Within DFT-HSE06, GeClF (P21/c) is found to have a calculated bandgap energy of 4.66 eV.

Within DFT-r2SCAN, tetragonal HoCuAsF (P4/nmm, tetragonal) is found to have an average volume per atom of 15.2 Å3/atom.

Within anisotropic Eliashberg theory in PBEsol, rhombohedral ScMg6 (R-3m, rhombohedral) is found to have a superconducting transition temperature from anisotropic Eliashberg theory of 0.0 K.

MgPt3O6 (Cmmm) was studied in DFT-HSE06, where its average volume per atom equals 11.1 Å3/atom.

Cs2CaGeBr6 (R-3) was studied in DFT-HSE06, where its calculated bandgap energy equals 4.06 eV.

Within r2SCAN+D4, Ge2Br (P-3m1) is found to have an electron effective mass for density of states calculations of 0.43 m₀, a minimum energy separation to the next conduction band for states near the CBM of 0.04 eV, an electron effective mass in the lightest direction of 0.08 m₀, a maximum directional electron effective mass of 30.6 m₀, an energy separation to the next conduction band at the CBM of 0.04 eV and a valence-band DOS effective mass of 1.09 m₀.

LaNbO4 (P21/c) was studied in DFT-r2SCAN, where its average volume per atom equals 13.8 Å3/atom. Experiment gives LaNbO4 (C2/c) a volume of 13.95 Å³/atom (diffraction).

Within DFT-PBEsol, Pd6Tl2B (Fm-3m) (wavelength: 633, thickness: 10) is found to have a minimum ħω_p over polarizations of 4.04 eV, a reflectance (633 nm) of 69 %, a −Re(ε)/Im(ε) at a wavelength of 633 nm of 0.71, a color coordinate L* of 82, an a* of 3 and a CIELAB yellow-blue coordinate b* of 10.

Within Boltzmann equation in PET-MAD, on a structure that the potential relaxed and DFT didn't, monoclinic bismuth(III) phosphate (P21/c, monoclinic) (temperature: 300) is found to have a mean phonon thermal conductivity κ_ph at room temperature from the Peierls-Boltzmann equation with a learned interatomic potential of 1.34 W/(m·K), a κ_L along the highest-κ_L direction (BTE, MLIP, 300 K) of 1.52 W/(m·K), a smallest eigenvalue of κ_lat (ML potential, phonon BTE, T = 300 K) of 1.21 W/(m·K), a lattice thermal conductivity anisotropy ratio κ_max/κ_min at room temperature (BTE, machine-learned potential) of 1.25, an average lattice thermal conductivity without isotope scattering at room temperature from the Boltzmann transport equation with a machine-learned interatomic potential of 1.34 W/(m·K) and a mean ratio of phonon linewidth to phonon frequency at room temperature from the Boltzmann equation with MLIP force constants of 4.8 %.

Within DFT-HSE06, orthorhombic strontium orthoplumbate (Pbam, orthorhombic) is found to have a magnetic moment of 0.00 μ_B/atom.

LiLaSnSe4 (Ama2) was studied in HSE06 with spin-orbit coupling, where its E_g (HSE06+SOC) equals 2.48 eV, its VB-edge spin splitting Δ_v from HSE06 equals 7 meV, its Rashba parameter at the valence band maximum (HSE06) equals 0.13 eV Å, its uniaxial share of the spin texture around the valence band maximum, calculated with HSE06 equals 72 %, its HSE06 overall share of valence-band-edge spins along a single axis equals 72 % and its CBM spin splitting (HSE06) equals 1 meV.

Within DFT-r2SCAN, orthorhombic Rb2Au2Cd (Immm, orthorhombic) is found to have a ρ_ph(300 K) along the most conductive axis of 12.24 micro-ohm cm, an electrical resistivity anisotropy ratio (max/min) of 4.92, a phonon-limited resistivity at 77 K from the Ziman formula (r2SCAN) of 4.41 micro-ohm cm, a temperature coefficient of resistivity (TCR) due to electron-phonon scattering at room temperature, calculated with r2SCAN of 0.34 % per K, a r2SCAN Drude scattering time τ at room temperature of 11.5 fs and an intraband plasma energy at the r2SCAN level of 4.77 eV.